First-principles data

We ran HSE06, corrected for spin-orbit coupling on thallium gallium ditelluride (space group I4/mcm, no. 140) and found that its theoretical minimum direct band gap is 0.81 eV.
When double perovskite Sr₂InNbO₆ (space group P2₁/c, no. 14) is calculated with B3LYP (remark: of the electrons alone, at long wavelengths), the index of refraction (n) is 2.03 and the n_max − n_min is 0.00799.
We ran HSE06+D3 on antifluorite Mg2Ge (space group Fm-3m) and found that its Debye temperature is 483 K. Experimentally, it has a Debye temperature of 363 K (300 K).
When KAl₃(SO₄)₂(OH)₆ (space group R3̄m, no. 166) is calculated with PET-OMAD, Reuss's bound at 300 K, on a structure that the potential relaxed and DFT didn't, the compression modulus is 42 GPa.
We ran HSE06 on Sr₂SnSe₅ (space group P2₁2₁2, no. 18) and found that its volume is 27.7 Å³ per atom. When it is measured, the volume is 26.77 Å³/atom (293 K, diffraction).
When O'3-sodium nickel dioxide (space group C2/m, no. 12) is calculated with MS2, the magnetization M is 0.25 Bohr magnetons per atom.
When gallium(III) antimonide is calculated with HSEsol, the elastic constant C33 is 92.7 GPa, the elastic constant C44 is 47.2 GPa and the elastic constant C66 is 47.2 GPa. Measurements on it find a C44 of 44.8 GPa (single crystal, 298 K, adiabatic).
We ran vdW-DF3-opt2 on calcium metagermanate perovskite (space group Pnma, no. 62) and found that its elastic constant C33 is 306 GPa, its elastic constant C44 is 117 GPa and its elastic constant C66 is 135 GPa.
When MnNi (space group P4/mmm, no. 123) is calculated with optB88-vdW, the cell length a is 2.543 angstrom and the c is 3.580 angstrom. Experiment gives it a = 2.61, c = 3.49 Å (diffraction).
We ran vdW-DF-cx, Reuss's bound, as under hydrostatic pressure on hcp Zn (space group P63/mmc) and found that its compression modulus is 67 GPa. Measurements on it find a bulk modulus of 69.6 GPa (polycrystal, 293 K).
We ran BLYP on cubic perovskite caesium lead chloride and found that its volume is 39.9 Å³ per atom. When it is measured, the volume is 35.22 Å³/atom (diffraction).
We ran HSE06 on RuSe2 (space group Pa-3) and found that its theoretical minimum direct band gap is 1.65 eV.
When yttrium iron garnet (space group Ia3̄d, no. 230) is calculated with PBE+U, the ε(0) is 19.7. As measured, it has a static permittivity of 15 (garnet, ceramic).
We ran r2SCAN on hedenbergite (CaFeSi₂O₆) (remark: in its own antiferromagnetic order) and found that its magnetization M is 0.00 Bohr magnetons per atom.
We ran r²SCAN+D3 on A15 trivanadium silicide (space group Pm3̄n, no. 223) and found that its cell length a is 4.648 angstrom. When V3Si (Pm-3n) is measured, a = 4.728 Å (A15).
We ran optB86b-vdW on YAg₂ (space group I4/mmm, no. 139) and found that its ΔEf is -0.36 eV atom⁻¹. Experiment gives it a formation enthalpy of -79.8 kJ/mol (high-temperature direct synthesis calorimetry).
When NaGe₃P₃ (space group Pmc2₁, no. 26) (based on the r2SCAN crystal structure) is calculated with QSGW, the theoretical band gap is 2.27 eV. Experiment gives it an optical gap of 2.06 eV (at an unstated temperature, by diffuse reflectance).
We ran HSE06+D3 on YAl2 (space group Fd-3m) and found that its volume is 19.3 Å³ per atom.
When rock-salt NaCl (space group Fm-3m) is calculated with LDA, the highest Γ phonon frequency (with NAC) is 270 cm^-1 and the LO phonon frequency at Γ is 270 cm^-1. As measured, it has a zone-centre LO phonon of 264 cm⁻¹ (NaCl structure, 80 K, inelastic neutron scattering).
We ran BEEF-vdW on NaMgF3 (space group Pnma) and found that its cell length a is 5.618 angstrom, its unit-cell parameter b is 7.819 angstrom and its c is 5.462 angstrom. In the lab, it shows a = 5.485, b = 7.656, c = 5.349 Å (225 K, diffraction, on the paper's own axes).
We ran BLYP on manganese bismuth telluride (space group R3̄m, no. 166) (remark: it relaxed far from the starting structure; in its own antiferromagnetic order) and found that its magnetization M is 0.00 Bohr magnetons per atom.
When alpha-zirconium tungstate is calculated with vdW-DF-cx, the compression modulus is 94 GPa. When ZrW2O8 (P213) is measured, the bulk modulus is 104.3 GPa (0 K, resonant ultrasound).
We ran r²SCAN-L on osmium sesquisilicide (space group Pbcn, no. 60) and found that its theoretical minimum direct band gap is 0.86 eV. Experimentally, it has a band gap of 2.3 eV (direct, approximate).
We ran HSE06 on molybdenum(III) bromide (space group Pmmn, no. 59) and found that its theoretical band gap is 2.97 eV.